Computed values

orthorhombic CaMoO3
functional: r²SCAN
density: 5.16 g/cm³
energy above competing phases: 35 meV/atom
cohesive energy: 5.86 eV/atom
states at Fermi level: 0.26 per eV per atom
experiment: density 5.171 g/cm³ (perovskite type, X-ray cell volume)

magnesium silver antimonide in Cmcm, compare: mixture
functional: RPBE
volume in RPBE: 24.03 Å³ per atom
formation energy in RPBE: -0.155 eV per atom
experiment: MgAgSb (I-4c2): volume 22.27 Å³/atom (diffraction)

LaAu2Sb in R-3m, NSP calculation
functional: r²SCAN
formation energy: -0.8 eV per atom

potassium hexafluoroarsenate(V) in R-3
functional: r²SCAN
density: 3.43 g/cm³
energy above competing phases: -243 meV/atom
cohesive energy: 3.77 eV/atom

LiGeN2 in Pna21
functional: r²SCAN
net magnetic moment: 0.2 μB per atom

potassium hexafluoroantimonate(V) in P-31c
functional: HSE
calculated least direct gap: 8.04 eV
density: 2.62 g/cm³
experiment: KSbF6 (cubic, Ia-3): density 3.457 g/cm³

KRhSnBr6 in R3
functional: HSE
calculated least direct gap: 2.65 eV

CsCuZn2Se3 in P63/mmc
functional: HSE
calculated least direct gap: 0.31 eV
density: 5.26 g/cm³
energy above competing phases: 115 meV/atom

sodium lutetium sulfide in R-3m, anion: S, start: crystal
functional: r²SCAN
energy of hydrolysis to H2S: -0.33 eV per H₂O

CoNiSn in P63/mmc, double counting: fixed, kelvin: 600
functional: PBEsol+DMFT at 600 K with a fixed double counting
magnetic ions' share of the states at the poorer edge of the gap by DMFT, taken as 0 if there is no gap or a wide band sets it: 0.0 %

Li2BaNiO4 in I-42m
functional: r2SCAN+U
volume: 13 Å³ per atom

Ca2Cr2Si2C in I4/mmm
functional: r2SCAN+rVV10
largest atomic moment: 1.90 μB
magnetisation: 0.39 T
size of the spin polarisation at Fermi level: 49 %
lead of parallel spins over the best other order: 4 meV per magnetic atom